Simulation summary

1. SrAgGa3 in I4mm: SCAN+rVV10 V/N 20.8 Å^3/atom
2. PdRuF6 in P-3: PBEsol V/N 12.6 Å^3/atom
3. CaMnO2 in Pmmn, at p = 2 GPa: r2SCAN V/N 12.1 Å^3/atom
4. CaPdGaGe in R3m: r2SCAN V/N 21.0 Å^3/atom
5. SiCl4 in I-43m, at p = 1.5 GPa: HSE06+D3 V/N 29.0 Å^3/atom
6. HfZrMo4O16 in C2: r2SCAN V/N 12.9 Å^3/atom
7. C3H12GaN in R3m, at p = 8 GPa: PBEsol+D3(BJ) V/N 6.6 Å^3/atom; vs experiment: C3H12GaN (R3m) at ambient pressure: volume 9.78 Å³/atom (150 K, diffraction)
8. Re2Ag in Fmmm: r2SCAN+rVV10 V/N 15.7 Å^3/atom
9. PbHfS3 in R3c, -2.4% biaxial strain in the (0001) plane: PBEsol V/N 22.9 Å^3/atom; vs experiment: unstrained PbHfS3 (Pnma): volume 23.40 Å³/atom (diffraction)
10. Hg2MgZnSe4 in Aem2: PET-MAD-S 1.6 (machine-learned potential) V/N 26.9 Å^3/atom
11. LiAg2PS4 in I-42m: PET-OMat-S (machine-learned potential) V/N 21.6 Å^3/atom
12. K2BaCd2Te4 in C2/m: r2SCAN V/N 39.6 Å^3/atom